DFT results

r²SCAN+D3(BJ) run on C4H8I4Sn [P-42_1c], under an applied pressure of 6 GPa finished: volume per atom = 15 Å3/atom; vs lab value: C4H8I4Sn (P-421c) at ambient pressure: volume = 19.25 Å³/atom (298 K, diffraction)
optPBE-vdW run on Zr2RhNiCu2In2 [P-4m2] finished: density of states N(E) averaged over approximately EF ± 0.2 eV = 0.663 states/eV per atom
PBEsol+DMFT run on Ca2FePbO6 [I4/m], same cell size and shape as Sr2FePbO6 finished: largest paramagnetic-state d-shell local moment at long times = 3.486 μB, largest instantaneous d-electron local moment = 3.683 μB
HSE run on Co4Fe3Ni [P-4m2] finished: density of states N(E) averaged over approximately EF ± 0.2 eV = 0.346 states/eV per atom, spin polarization near the Fermi level = -51.68 %, largest local spin magnetic moment μ_spin = 3.117 μB